First-principles data

TaSSe, Cl substituting for S in a sheet, 1 in 12 by r2SCAN meta-GGA -> length of lattice vector a 3.404 Å, out-of-plane distance between the outermost atoms 3.309 Å, average distance from the dopant site to its 3 nearest neighbors 2.616 Å, relative variation of the area per atom -0.098 %
Pt8Te (space group No. 139) by r2SCAN meta-GGA -> length of lattice vector a 8.507 Å, lattice parameter c 3.974 Å, density ρ 19.50 g/cc, average nearest-neighbor distance 2.805 Å, minimum interatomic distance 2.793 Å
RuGd7I12 (space group No. 148), La substitutional on Gd (6-fold site), site fraction 1/14 by GGA-PBEsol -> length of lattice vector a 15.48 Å, lattice parameter c 10.63 Å, average distance from the dopant site to its 6 nearest neighbors 3.171 Å, relative change in volume per atom -0.106 %
BaHBr2 (space group No. 6) by r2SCAN meta-GGA -> length of lattice vector a 6.067 Å, cell length b 5.032 Å, lattice parameter c 8.393 Å, density ρ 4.059 g/cc, average nearest-neighbor distance 2.520 Å, conventional unit-cell parameter β 107.9 deg
InCu2BaS4 (space group No. 121) by r2SCAN meta-GGA -> length of lattice vector a 6.542 Å, lattice parameter c 8.330 Å, density ρ 4.727 g/cc, average nearest-neighbor distance 2.501 Å, average distance from S to its 3 nearest neighbors 2.429 Å
TaWS2Te2 (space group P3m1) by r2SCAN+D3(BJ) -> length of lattice vector a 3.382 Å, lattice parameter c 26.64 Å
ordered MgSe0.5Te0.5 (space group No. 156) by HSE06 hybrid DFT -> length of lattice vector a 4.399 Å, lattice parameter c 7.138 Å, density ρ 3.543 g/cc, average nearest-neighbor distance 2.635 Å, minimum interatomic distance 2.577 Å
Pd4MgSr2Sb3 (space group No. 115), Bi substitutional on Sb (5-fold site), 6.67% Bi doping by r2SCAN meta-GGA -> length of lattice vector a 4.596 Å, lattice parameter c 10.86 Å, average distance from the dopant site to its 5 nearest neighbors 2.822 Å, relative change in volume per atom 0.491 %
Pt5Mn3 (space group No. 10) by GGA-PBEsol -> length of lattice vector a 5.425 Å, cell length b 3.857 Å, lattice parameter c 5.437 Å
RhCuSiS4 (space group No. 74), Ir substitutional on Rh, site fraction 1/4 by r2SCAN meta-GGA -> length of lattice vector a 6.841 Å, cell length b 7.007 Å, lattice parameter c 9.652 Å, average distance from the dopant site to its 6 nearest neighbors 2.357 Å, relative change in volume per atom 0.203 %
Sc2PBi (space group R-3m) by r2SCAN meta-GGA -> length of lattice vector a 3.929 Å, lattice parameter c 20.26 Å, density ρ 6.068 g/cc, average nearest-neighbor distance 2.759 Å, minimum interatomic distance 2.684 Å
Ga7Te10 (space group No. 155), Ag substitutional on Ga (site 1 of 3), site fraction 1/14 by r2SCAN meta-GGA -> length of lattice vector a 14.70 Å, lattice parameter c 17.84 Å, average distance from the dopant site to its 4 nearest neighbors 2.730 Å, relative change in volume per atom 0.274 %
VPd2NiGe2 (space group P21/m) by GGA-PBEsol -> length of lattice vector a 6.771 Å, cell length b 3.391 Å, lattice parameter c 7.887 Å, density ρ 9.384 g/cc, average nearest-neighbor distance 2.462 Å, conventional unit-cell parameter β 113.9 deg
Ge5Si2 (space group No. 8) by r2SCAN meta-GGA -> length of lattice vector a 6.860 Å, cell length b 3.960 Å, lattice parameter c 22.75 Å
Al3GaCu4Y2 (space group No. 115) by r2SCAN meta-GGA -> length of lattice vector a 4.122 Å, lattice parameter c 10.02 Å
Zn2MgO3 (space group No. 11), Li substitutional on Mg, site fraction 1/4 by r2SCAN meta-GGA -> length of lattice vector a 5.181 Å, cell length b 2.998 Å, lattice parameter c 7.344 Å, average distance from the dopant site to its 6 nearest neighbors 2.149 Å, relative change in volume per atom -1.012 %
PtHfSi (space group No. 62), Cu substitutional on Si, site fraction 1/8 by r2SCAN meta-GGA -> length of lattice vector a 6.541 Å, cell length b 3.891 Å, lattice parameter c 7.554 Å, average distance from the dopant site to its 9 nearest neighbors 2.654 Å, relative change in volume per atom 0.147 %
Ni2MoHg (space group No. 123) by r2SCAN meta-GGA -> length of lattice vector a 2.747 Å, lattice parameter c 7.457 Å, density ρ 12.22 g/cc, average nearest-neighbor distance 2.637 Å, average distance from Ni to its 12 nearest neighbors 2.711 Å
Zr4BTe4 (space group No. 12) by GGA-PBEsol -> length of lattice vector a 13.39 Å, cell length b 3.746 Å, lattice parameter c 9.826 Å, density ρ 7.002 g/cc, average nearest-neighbor distance 2.607 Å, conventional unit-cell parameter β 121.5 deg
Cd2ZnS2Se (space group P1), Hg substituting for Cd (site 4 of 4), 1 in 8 by r2SCAN meta-GGA -> length of lattice vector a 4.078 Å, cell length b 7.126 Å, lattice parameter c 10.89 Å, average distance from the dopant site to its 4 nearest neighbors 2.613 Å, relative change in volume per atom 0.185 %
Sc6SiSe3S2 (space group No. 12), Ti substitutional on Sc (site 2 of 2), site fraction 1/18 by r2SCAN meta-GGA -> length of lattice vector a 6.549 Å, cell length b 11.35 Å, lattice parameter c 6.638 Å, average distance from the dopant site to its 6 nearest neighbors 2.657 Å, relative change in volume per atom -0.747 %
Pb4F7I (space group Cmcm) by r2SCAN meta-GGA -> length of lattice vector a 6.094 Å, cell length b 24.97 Å, lattice parameter c 6.017 Å; vs expt.: a = 6.07, c = 25.077 Å (orthorhombic low-temperature ferroelastic phase, Bmmb, 296 K, Bmmb setting, single crystal X-ray diffraction, on the paper's own axes)
cubic hafnium(IV) nitride (space group No. 220), Ni substitutional on Hf, site fraction 1/12 by r2SCAN meta-GGA -> length of lattice vector a 6.702 Å, average distance from the dopant site to its 8 nearest neighbors 2.334 Å, relative change in volume per atom -0.220 %
Mo5B2P (space group No. 69), As substitutional on P, site fraction 1/4 by r2SCAN meta-GGA -> length of lattice vector a 8.466 Å, cell length b 8.473 Å, lattice parameter c 11.13 Å, average distance from the dopant site to its 10 nearest neighbors 2.632 Å, relative change in volume per atom 0.935 %
PdTe2 (space group P-3m1), Re substituting for Pd, 1 in 9 by GGA-PBEsol -> length of lattice vector a 4.018 Å, lattice parameter c 5.136 Å, average distance from the dopant site to its 6 nearest neighbors 2.634 Å, relative change in volume per atom 0.566 %
Bi2SSe2 (space group No. 8) by r2SCAN+D3(BJ) -> length of lattice vector a 7.106 Å, cell length b 4.103 Å, lattice parameter c 9.903 Å, density ρ 7.202 g/cc, average nearest-neighbor distance 2.845 Å, average distance from Bi to its 6 nearest neighbors 2.931 Å
Ba2AgO3 (space group Immm) by r2SCAN meta-GGA -> length of lattice vector a 3.749 Å, cell length b 4.306 Å, lattice parameter c 13.52 Å
SnInZr2 (space group No. 123), Pb substitutional on In, site fraction 1/8 by r2SCAN meta-GGA -> length of lattice vector a 4.505 Å, lattice parameter c 4.372 Å, average distance from the dopant site to its 12 nearest neighbors 3.181 Å, relative change in volume per atom 0.566 %
Al4Ga4Te3Se5 (space group No. 156) by r2SCAN+D3(BJ) -> length of lattice vector a 3.874 Å, lattice parameter c 33.17 Å
SnGe2SiSe8 (space group No. 3), In substitutional on Ge (site 2 of 2), site fraction 1/8 by r2SCAN meta-GGA -> length of lattice vector a 5.924 Å, cell length b 9.828 Å, lattice parameter c 5.951 Å, average distance from the dopant site to its 4 nearest neighbors 2.587 Å, relative change in volume per atom -0.007 %
Mo2WTaSe8 (space group No. 44) by r2SCAN+D3(BJ) -> length of lattice vector a 3.341 Å, cell length b 25.86 Å, lattice parameter c 5.787 Å
VTa2O6 (space group No. 136), Ti substitutional on Ta, site fraction 1/8 by r2SCAN meta-GGA (remark: not the ground state) -> length of lattice vector a 4.738 Å, lattice parameter c 9.088 Å, average distance from the dopant site to its 6 nearest neighbors 1.989 Å, relative change in volume per atom -1.671 %